First-principles data

Compound & Symmetry & Case & experiment & Functional & Calculated electronic band gap [eV] \\
\hline
nickeline (NiAs) & P6$_{3}$/mmc, hexagonal & -1% equibiaxial strain in (11$\bar{2}$0) & unstrained NiAs (niccolite, P63/mmc): band gap = 0 eV (metallic, no gap) & DFT-LDA & 0.00 \\
L11 PtCu & R-3m & +2% biaxial strain in the (0001) plane & - & r2SCAN meta-GGA & 0.00 \\
ordered In$_{0.5}$Ga$_{0.5}$N & P$\bar{4}$m2, tetragonal & - & In0.5Ga0.5N (alloy, wurtzite, P63mc): band gap = 1.75 eV (film, 295 K, optical absorption) & GW (G₀W₀@PBE) & 0.90 \\
AlSb & - & -3% equibiaxial strain in (110) & unstrained AlSb (sphalerite, F-43m): band gap = 1.58 eV (300 K, indirect) & PBE+D3 & 0.66 \\